PBEsol predicts that SrPdF6 in Fm-3m has a static ε_r of 4.3.

r²SCAN predicts that Ag1 Ba1 S2 Sc1 Se1 in Cmcm, No. 63 (at 3 GPa) has a static ε_r of 21.8.

PBEsol predicts that Ge1 Mg4 O8 Si1 in P3m1, No. 156 has a static ε_r of 8.3.

r²SCAN predicts that Cl2 H1 K3 in P-3m1, No. 164 (+1.5% uniaxial strain along [11-20], other dimensions held) has a static ε_r of 5.9.

r2SCAN+D3(BJ) gives thallium metaniobate in R3m, No. 160 a static ε_r of 31.0.

PBEsol predicts that Cl3 Ge1 Na1 in R3c, No. 161 has a static ε_r of 7.6.

In the lab, unstrained MgTe (β, wurtzite, P63mc) shows a static permittivity of 6.1. PBEsol+D3(BJ)-ATM predicts that zinc blende magnesium telluride (-1% uniaxial strain along [001]) has a static ε_r of 7.7.

r²SCAN predicts that SrMg2H6 in P-31m has a static ε_r of 12.9.

PBEsol gives H1 Na2 P1 S4 in P1, No. 1 a static ε_r of 7.2.

PBEsol predicts that Al1 Ga2 In1 S6 in Cm, No. 8 has a static ε_r of 14.8.

When LaGaO3 (Pnma) is measured, the static permittivity is 25 (single crystal). AM05 gives rhombohedral LaGaO3 in R-3c a static ε_r of 36.6.

PBEsol gives Sr2OBrI in C2/m a static ε_r of 7.0.

r2SCAN+D4 predicts that Ra3BaO4 in Cmmm has a static ε_r of 103.7.

r²SCAN predicts that Al1 H1 O3 Sr2 in I4mm, No. 107 (-3% biaxial strain in the (110) plane) has a static ε_r of 10.5.

PBEsol predicts that delafossite silver aluminium oxide in R-3m, No. 166 (+4.5% shear strain between [0001] and [11-20]) has a static ε_r of 10.8.

r²SCAN predicts that Al2 In1 N5 Sc2 in R3m, No. 160 has a static ε_r of 34.8.

r²SCAN predicts that Au1 Cs1 K1 P1 in P2₁/m, No. 11 (at 2 GPa) (remark: doubtful) has a static ε_r of 10.9.

PBEsol gives Au3 Nb1 Te4 in P-43m, No. 215 (-3% biaxial strain in the (110) plane, other dimensions held) (remark: doubtful) a static ε_r of 13.9.

PBEsol predicts that As1 P1 Rb2 S4 in P1, No. 1 has a static ε_r of 7.9.

r²SCAN predicts that Ca1 O6 Te1 Zn2 in R3, No. 146 has a static ε_r of 15.6.

When BiVO4 (monoclinic scheelite) is measured, the static permittivity is 68 (ceramic, at microwave frequency). PBEsol gives dreyerite (bismuth vanadium tetraoxide) (remark: doubtful: two programs disagree under PBEsol) a static ε_r of 38.5.

PBEsol predicts that CaIn2PbBr6 in R3 has a static ε_r of 14.4.

PBEsol predicts that K2TeSOF4 in Cm has a static ε_r of 6.7.

LDA gives Ca1 F6 He2 Ti1 in Fm-3m, No. 225 a static ε_r of 6.3.

PBEsol gives C4 Ge3 Ti1 in P3m1, No. 156 a static ε_r of 15.3.

PBEsol predicts that Be2 P4 Si1 Sn1 in I-4, No. 82 (+2% biaxial strain in the (001) plane) (remark: doubtful) has a static ε_r of 12.4.

r2SCAN+D3(BJ)-ATM gives double perovskite Ba₂ScTaO₆ in Fm-3m, No. 225 a static ε_r of 36.4.

PBEsol predicts that Cd3 Te5 Zn2 in I-4m2, No. 119 (remark: doubtful) has a static ε_r of 12.1.

r²SCAN predicts that In1 O2 Rb1 in R-3m, No. 166 (on the lattice of KInO2) has a static ε_r of 9.2.

PBEsol predicts that CsGaS₂-mC16 in C2/c, No. 15 has a static ε_r of 8.9.

PBEsol gives As1 Ir2 Sb1 Se2 in P2₁, No. 4 (-2.25% uniaxial strain along [001]) a static ε_r of 23.1.

PBEsol predicts that CaMg2S3 in P-3m1 has a static ε_r of 13.9.